Computed values

At the r2SCAN level, SnGeSi2O8 (space group P3) shows a volume of 17.8 Å³ per atom. According to PBE0, cubic cadmium(II) selenide (space group F4̄3m) has a computed smallest direct gap of 2.137 eV. As measured, it has a band gap of 1.7 eV (zincblende, 300 K). According to HSEsol, Ba3Ti2SnO9 (space group Cm) (on the lattice of Pb3Ti2SnO9) has a computed smallest direct gap of 4.194 eV. According to WC, CoFe (space group R-3m) has a magnetic moment of 2.03 μB per atom. In the lab, CoFe (Pm-3m) shows a saturation moment per atom of 2.5 μB (0 K). According to PET-OMat-S (machine-learned potential), AsBInSb (space group P3m1) has a lowest optical phonon at the zone centre (negative if imaginary) of 42.39 cm⁻¹. At the PBEsol level, CuRh2O4 (space group Fd-3m) (at 6 GPa) shows a volume of 10.6 Å³ per atom. Experimentally, CuRh2O4 (I41/amd) at ambient pressure has a volume of 10.76 Å³/atom (295 K, diffraction). At the LDA level, C40 tantalum disilicide (space group P6₂22) shows a density of states within about 0.2 eV of the Fermi level of 0.358 states/eV per atom. According to HSE06@PBE, BiKO₆Sn₂ (space group P4/mmm) has a computed band gap of 3.35 eV.